| Formula | Space group | System | Method | Remark | Volume [Å³/atom] | experimental value |
|---|---|---|---|---|---|---|
| CaLa2InO | P4/mmm | - | GGA-PBEsol | - | 24.4 | - |
| MgBiS2I | C2/m | - | GGA-PBEsol | - | 24.9 | - |
| calcium tin oxide | R-3 | - | PET-OMat-S (machine-learned potential) | - | 13.9 | volume 13.29 Å³/atom (diffraction) |
| lithium orthoantimonate | P-43n | - | MACE-MPA-0 (machine-learned potential) | - | 11.6 | Li3SbO4 (P2/c): volume 9.49 Å³/atom (293 K, diffraction) |
| ZrLiAg | P4/nmm | - | MACE-MPA-0 (machine-learned potential) | - | 18.8 | - |
| CrB-type YGe | - | uniaxial strain ε = -2.4% along [100] | optB88-vdW | - | 23.1 | - |
| CaAuZn2Pb | I4mm | - | optB88-vdW | - | 22.9 | - |
| Na3AgBr3I | Cm | - | PET-OMat-S (machine-learned potential) | - | 36.9 | - |
| K4Ga3BC4 | Imm2 | - | SevenNet-l3i5 (machine-learned potential) | doubtful: it relaxed to a cell whose proportions differ from the given one's by over 8% | 17.6 | - |
| Pd5Sn | C2/m | - | HISS | - | 15.5 | - |
| digallium tritelluride | I41md | (001) in-plane biaxial strain of +0.75% | PET-MAD-S 1.6 (machine-learned potential) | - | 35.8 | - |
| zinc blende cadmium selenide | F-43m | uniaxial strain ε = +1.5% along [111] | SevenNet-0 (machine-learned potential) | - | 30.1 | unstrained CdSe (P63mc): volume 28.05 Å³/atom (diffraction) |
| Ti2V2Pt | I4/mmm | - | GAM | - | 15.1 | - |
| ZnCd3S4 | P-43m | - | AM05 | - | 23.7 | - |
| Sr2PbS4 | P21/m | - | HSE06 | - | 28.2 | - |
| CaLaRu2Sn2 | P4mm | (001) in-plane biaxial strain of +3% | r²SCAN | - | 25.6 | - |